Calculated properties

| Formula | Symmetry | Case | Theory | Volume per atom [Å^3/atom] | observed |
|---|---|---|---|---|---|
| TiMoH | Amm2 | (001) plane strained biaxially by -2.4% | PBEsol | 11.0 | - |
| GaAl$_3$O$_6$ | R-3 | (0001) plane strained biaxially by +2% | LDA | 9.4 | - |
| fluorite-type AuGa$_2$ | - | - | optB86b-vdW | 19.3 | volume 18.57 Å³/atom (diffraction) |
| Cu$_3$AsS$_4$ | Pmn2$_1$ | - | PBE | 18.7 | volume 18.46 Å³/atom (diffraction) |
| T2-MgAl$_2$C$_2$ | - | - | MACE-MPA-0+D3(BJ) (machine-learned potential) | 11.3 | volume 11.49 Å³/atom (298 K, diffraction) |
| SnGeSiO$_6$ | P2 | - | rigid-ion Morse (force field) | 18.0 | - |
| Sr$_2$TiNbO$_6$ | P4/mmm | - | PBEsol | 12.4 | - |
| CrMnO$_3$ | R-3 | - | MACE-MPA-0 (machine-learned potential) | 10.6 | - |